We ran PET-MAD-S 1.6 (machine-learned potential) on Cd2PtAg (P4/mmm, #123) and found that its bulk modulus is 92 GPa.

We ran DFT-PBEsol on RbKZnO2 (I4mm) and found that its elastic Debye temperature is 234.5 K.

When ordered Hf0.5Ti1.5CN (I4/mmm, #139) is calculated with PET-OMAD-S (machine-learned potential), the volume is 10.2 Å³ per atom.

When ε-titanium(II) oxide is calculated with PET-OMat-S (machine-learned potential), the lowest optical phonon at the zone centre (negative if imaginary) is 276.9 cm⁻¹.

When WNbS2Se2 (P3m1, #156) is calculated with r²SCAN+D3(BJ), the density is 6.932 g/cm³, the mean distance to the nearest neighbour is 2.479 Å, the lattice constant a is 3.311 Å, the lattice constant c is 12.59 Å and the mean distance from the Nb site to its 6 nearest neighbours is 2.516 Å.

When Al2CoRh3Ni2 (Fmmm, #69) is calculated with DFT-PBEsol, the mean distance from Rh to its 12 nearest neighbours is 2.637 Å.

We ran DFT-PBEsol on AlGe (Cm, #8) and found that its density of states within about 0.2 eV of the Fermi level is 0.225 states/eV per atom and its mean Fermi velocity is 9.809 10⁵ m/s.

We ran DFT-r2SCAN on Pt7Pd (Fm-3m, #225) and found that its formation energy is -0.02 eV per atom.

We ran r²SCAN+rVV10 on KCo2As2 (I4/mmm) and found that its formation energy is -0.38 eV per atom.

When AlBNP (P3m1, #156) (biaxial ε∥ = -0.75%, (0001) plane) is calculated with vdW-DF3-opt2, the volume is 11.4 Å³ per atom.

When HfPt3B (Pm-3m, #221) is calculated with DFT-HSE06, the calculated band gap is 0.00 eV.

We ran rVV10 on H2Ba2SOI2 (Cm, #8) (fixed H2Pb2SOI2 cell) and found that its calculated band gap is 2.57 eV.

When ZrTi2S2Se4 (C2, #5) is calculated with r²SCAN+rVV10, the lowest optical phonon at the zone centre (negative if imaginary) is 73.06 cm⁻¹.

When Hg7S5Se2 (R3m, #160) is calculated with PET-OMAD-S (machine-learned potential) (remark: without LO-TO splitting), the highest zone-center phonon frequency is 278 cm⁻¹.

When SrPdGe3 (Fmm2, #42) is calculated with DFT-HSE06, the volume is 20.6 Å³ per atom.

When MgAl2Se4 (I-42m, #121) (+3% biaxial strain in (001), no Poisson relaxation) is calculated with DFT-r2SCAN (remark: without LO-TO splitting), the highest zone-center phonon frequency is 395 cm⁻¹.

When ordered Sc0.5Al0.5N (I41/amd, #141) (12 GPa) is calculated with DFT-HSE06, the calculated smallest direct gap is 2.153 eV.

When TaW (P21/m, #11) is calculated with TM, the calculated band gap is 0.00 eV.

When ordered AlP0.8Sb0.2 (R3m, #160) is calculated with PET-MAD-S 1.6 (machine-learned potential) (remark: without LO-TO splitting), the highest zone-center phonon frequency is 462 cm⁻¹.

We ran DFT-r2SCAN on D03 Mg3La and found that its formation energy is -0.15 eV per atom. Experiment gives it a formation enthalpy of -53.6 kJ/mol.

We ran DFT-r2SCAN on AlSiP (P3m1, #156) (biaxial ε∥ = -3%, (0001) plane) and found that its strain normal to the (0001) plane is 1.442 %.

When magnesium tetraphosphide (MgP4) (P21/c, #14) (7.5 GPa) is calculated with DFT-r2SCAN, the calculated smallest direct gap is 0.591 eV.

When ordered Mg0.5Hg0.5S0.25Se0.25Te0.5 (Cmm2, #35) is calculated with DFT-HSE06, the calculated smallest direct gap is 1.228 eV.

When In2PbBr2I2 (C2/m) (+0.8% biaxial strain in the (100) plane) is calculated with DFT-HSE06, the calculated band gap is 2.08 eV.

When ilmenite-type zinc metagermanate is calculated with LAK, the calculated band gap is 3.12 eV.

When Zn5AuCu2 (I4/mmm, #139) is calculated with DFT-r2SCAN (remark: doubtful), the resistivity at 300 K is 5.4 μΩ cm.

We ran DFT-PBEsol on hafnium dioxide (HfO2) (Pbcn, #60) (remark: doubtful: two programs disagree under PBEsol) and found that its mean lattice thermal conductivity at 300 K is 10.59 W/(m K) and its mean lattice thermal conductivity at 300 K with a single isotope of each element is 10.62 W/(m K). In the lab, HfO2 (phase not stated) shows a thermal conductivity of 1.14 W/(m K) (298 to 698 K).

When RbLi2Bi (Fm-3m, #225) is calculated with DFT-PBEsol, the hole mass (harmonic mean over directions) is 0.123 m_e, the shear modulus (Hill average) is 8.54 GPa, the Young's modulus (Hill average) is 22.70 GPa, the elastic constant C11 is 52.60 GPa and the elastic constant C12 is 6.97 GPa.

When A15 Ti3Au is calculated with DFT-PBEsol (remark: without LO-TO splitting), the highest zone-center phonon frequency is 316 cm⁻¹.

When Au6Sn2Bi3Sb (Amm2, #38) is calculated with DFT-PBEsol, the volume is 23.8 Å³ per atom.

We ran HISS on CaClI (C2/m, #12) (under uniaxial strain of +1.5% in the [001] direction) and found that its calculated band gap is 5.80 eV.

When elemental bromine (Br) (P21/c, #14) is calculated with PET-MAD-S 1.6+D3(BJ) (machine-learned potential) (remark: doubtful: it relaxed to a cell whose proportions differ from the given one's by over 8%; without LO-TO splitting), the highest zone-center phonon frequency is 263 cm⁻¹. In experiments on Br (Cmce), the highest zone-centre phonon is 301 cm⁻¹ (Raman spectroscopy).